DFT results

We ran r²SCAN+rVV10 on GeIrSe (P21/c) and found that its bulk modulus B_0 is 151 GPa. When Ca12N (P-3m1) is calculated with DFT (PBEsol), the bulk modulus B_0 is 22 GPa. When yttrium orthoarsenate (P21/c) is calculated with DFT (r2SCAN), the bulk modulus B_0 is 122 GPa. Measurements on YAsO4 (zircon, I41/amd) find a bulk modulus of 142 GPa (powder, 300 K, high-pressure XRD). We ran DFT (r2SCAN) on Ga5Sb4P (I-4) and found that its bulk modulus B_0 is 59 GPa. We ran r²SCAN+rVV10 on Li2CuP (F-43m) and found that its bulk modulus B_0 is 79 GPa. We ran r²SCAN+rVV10 on CdBi2 (P21/c) and found that its bulk modulus B_0 is 47 GPa. When lithium metaniobate (Pna21) is calculated with DFT (r2SCAN), the bulk modulus B_0 is 69 GPa. Measurements on LiNbO3 (trigonal, R3c) find a bulk modulus of 117.38 GPa (single crystal, 298 K, Hill average of single-crystal constants, adiabatic, ultrasonic pulse). When Be2Ge3O8 (C2/m) is calculated with DFT (r2SCAN), the bulk modulus B_0 is 219 GPa.